When HfSi7C8 (P3m1) is calculated with GGA-PBE, the calculated smallest direct gap is 1.268 eV.
We ran PBE+D3(BJ) on Ge$_{9}$Si (I$\bar{4}$m2) (shear strain of +1.5% between the [100] and [001] directions) (remark: doubtful: the gap is so narrow that the bands may be crossed or inverted) and found that its calculated smallest direct gap is 0.052 eV.
We ran AM05 on Y$_{2}$HfZrO$_{7}$ (Cm) (lattice fixed to that of Y$_{2}$HfTiO$_{7}$) and found that its calculated smallest direct gap is 3.704 eV.
When BiTeCl (P6$_{3}$mc) (-0.8% biaxial strain parallel to (0001)) is calculated with LDA (VWN), the calculated smallest direct gap is 1.154 eV. When BiTeCl (P63mc) is measured, the band gap is 0.77 eV (an absorption edge that doping may raise slightly, at 5 K, by infrared transmission, on thin flakes).
We ran HSEsol on TaSbO$_{5}$ (I4mm) and found that its calculated smallest direct gap is 3.574 eV.
When Cd2ZnTe3 (I-4m2) is calculated with HSE06@PBE, the calculated smallest direct gap is 1.610 eV.
When GaScN$_{2}$ (P3m1) is calculated with optB88-vdW, the calculated smallest direct gap is 2.107 eV.
When CuInW$_{2}$O$_{8}$ (C2/c) (-1% biaxial strain parallel to (001)) is calculated with GGA-PBEsol, the calculated smallest direct gap is 0.722 eV.
When Sb$_{2}$Te$_{3}$ (R$\bar{3}$m) (+2% (0001) biaxial strain, out-of-plane dimension fixed) is calculated with r²SCAN+D3(BJ), the calculated smallest direct gap is 0.286 eV.
We ran HSE06@PBE on Li7TaO6 (R3) (+4.5% uniaxial strain along [0001], other dimensions held) and found that its calculated smallest direct gap is 6.649 eV.
We ran GGA-PBEsol on Lu$_{3}$GaO$_{6}$ (R3) and found that its calculated smallest direct gap is 3.576 eV.
When ordered Rb0.5Li1.5O (P-3m1) is calculated with r²SCAN+D3(BJ), the calculated smallest direct gap is 2.384 eV.